Calculated properties

ScInO3 (scandium indium oxide) (R-3) | HSE | minimum direct CB1–CB2 splitting near the CBM (HSE06, up to 5 eV): 2.05 eV
Al2BiAs (aluminum bismuth arsenide) (I-42d) | r²SCAN with spin-orbit coupling | spin-orbit split-off energy ΔSO (r2SCAN): 1.283 eV | r²SCAN spin-splitting energy ΔE at the VBM: 0.000 meV | VBM k-linear spin-splitting strength (r2SCAN+SOC): 0.13 eV Å | Rashba contribution to the spin texture at the valence band edge (r2SCAN): 0.00 % | single-axis spin fraction at the valence band edge in r²SCAN: 50 %
BaEr2CoO5 (Immm) | r²SCAN+U (remark: 4f moments left out) | magnetic moment per atom: 0.00 μB/atom
MnFe3Al4 intermetallic (I4/mmm), (1 1 0)-oriented surface, slab: large | BEEF-vdW, on RPBE's structures | adsorption energy ΔE_ads of COOH calculated with the BEEF-vdW functional: -1.17 eV | adsorption energy ΔE_ads of HCOO calculated with the BEEF-vdW functional: -1.80 eV | ΔΔE_ads(COOH − HCOO) calculated with BEEF-vdW: 0.63 eV
AgScO2 (R-3m) | r²SCAN | calculated band gap: 1.76 eV; vs lab value: optical gap = 3.8 eV (powder, diffuse reflectance)
HgGa4As4S (R3m) | DD-RSH-CAM with spin-orbit coupling | calculated smallest vertical gap relative to the band gap Eg, both from DD-RSH-CAM: 0.00 eV
ThNi intermetallic (Pnma), (1 0 1)-oriented surface | r²SCAN (remark: on (101), N next to Th, H to Ni and Th) | ΔE‡_diss(NH3*, r²SCAN): 0.63 eV | EFS(NH3 dissociation, adjacent fragments, r²SCAN): -2.24 eV | energy of the NH3 dissociation transition state with the r2SCAN functional: -0.219 eV
ordered K0.5Na1.5Al2S3 (C2/m) | r²SCAN+rVV10 | modulus of rigidity (G): 27 GPa | E-modulus: 65 GPa
hexagonal antiperovskite Ba3BiN, neutral N vacancy | r²SCAN | change in net magnetic moment per vacancy: 0.00 Bohr magnetons
(0001)-oriented mu-Nb6Ni7 surface | RPBE (remark: on the NbNi side of (0001), with the saddle 1.47 eV below the gas) | Ea(CO2(g) dissociative adsorption, RPBE): 0.00 eV
Nb4W2Mo3 intermetallic (I4/mmm) | r²SCAN | formation energy: -0.11 eV atom⁻¹
In2Se5 (indium selenide) (C2/m), Ca replacing In | the study of a defect (r²SCAN+rVV10, against HSE06's band edges, with one trapped carrier's self-interaction removed) | formation energy of the defect with the Fermi level at mid-gap, under growth conditions that favour it: 0.40 eV
iron(II) titanate (FeTiO3) (P-1) | r²SCAN+U+rVV10 | maximum local magnetic moment: 3.41 Bohr magnetons | μ_0M_s: 0.00 T | energy by which FM order is favored over the best competing order: -3 meV per magnetic atom; vs lab value: FeTiO3 (ilmenite, R-3): ordered moment = 4 μB (for Fe)
KNd2NbO6 (C2/m), (001) surface | r²SCAN | surface formation energy: 0.55 J/m2
Ti5TaC3 (titanium tantalum carbide) (C2/m) | r²SCAN | D_calc: 6.28 g/cm3 | energy relative to competing phases: 37 meV atom⁻¹ | cohesive energy of the solid: 6.74 eV atom⁻¹ | DOS at EF: 0.54 per eV per atom
HfCoZn (Imma) | r²SCAN | maximum local magnetic moment: 1.54 Bohr magnetons | μ_0M_s: 0.22 T | absolute value of the spin polarization at EF: 0.00 % | energy by which FM order is favored over the best competing order: 48 meV per magnetic atom
As1 Ta3 Te3 (P63/m) | r²SCAN | magnetic moment per atom: 0.00 μB/atom
ordered Ba0.125Sr0.875RhTeO6 (C2) | r²SCAN | compression modulus: 103 GPa
β-Mg3As2 (P-3m1) | the study of doping limits (r²SCAN+rVV10, against HSE06's band edges) | VBM-referenced Fermi energy at the hole-doping limit: -0.53 eV | n-type doping limit below the CBM: 0.056 eV
(11-20)-oriented ordered Mg0.2Cd0.8Te surface (P3m1) | r²SCAN+rVV10 | surface formation energy: 0.36 J/m2
sulvanite Cu3NbS4 (P-43m) | r²SCANh | calculated band gap: 2.50 eV
SrNi2Cd intermetallic (Pmma) | GGA-PBEsol | cell volume per atom: 19.0 Å^3/atom
ordered Mg0.2Hg0.8Te (I-4m2) | HSE | calculated lowest direct bandgap: 0.49 eV | calculated electronic band gap Eg with SOC included: 0.20 eV
As1 Ga3 Se1 Te2 (Cm) | r²SCAN+rVV10 | compression modulus: 44 GPa
Hf2ZrP (hafnium zirconium phosphide) (P42/n) | r²SCAN | magnetic moment per atom: 0.00 μB/atom
Zr5Sb3 (zirconium antimonide) (P63/mcm) | r²SCAN+rVV10 | γ (most stable face and termination): 1.03 J/m2 | Φ (lowest-energy face, lowest-energy termination): 3.96 eV
FeCo6Al5 intermetallic (Cmmm) | r²SCAN | formation energy: -0.46 eV atom⁻¹
Sr2NbMoO6 (C2/m), (11-2) surface | r²SCAN+rVV10 | surface formation energy: 1.69 J/m2
DyCr4Al8 intermetallic (I4/mmm) | r²SCAN | D_calc: 4.63 g/cm3 | energy relative to competing phases: -3 meV atom⁻¹ | DOS at EF: 0.28 per eV per atom
CuPt-ordered GaAs0.5P0.5 (R3m) | r²SCAN+rVV10 | formation energy: -0.47 eV atom⁻¹
BaCa2O3 (P-3m1) | a learned potential, on slabs that it relaxed and DFT didn't | weighted surface energy ⟨γ⟩ from the Wulff construction (slabs optimised with an ML potential, not with DFT): 0.60 J/m2 | relative area of the predominant {hkl} family on the equilibrium crystal shape (ECS), from MLIP-optimized slabs without DFT reoptimization: 99 % | Wulff shape flatness (MLIP-relaxed slabs, no DFT relaxation): 1 | Wulff shape elongation (MLIP-relaxed slabs, no DFT relaxation): 1.019 | Wulff shape sphericity (MLIP-relaxed slabs, no DFT relaxation): 0.81
(1 1 0)-oriented ordered AlSb0.5As0.5 surface (I-42d) | r²SCAN+rVV10 | CBM depth below vacuum (semi-local functional): 3.78 eV | E_vac − E_VBM (semilocal DFT): 5.29 eV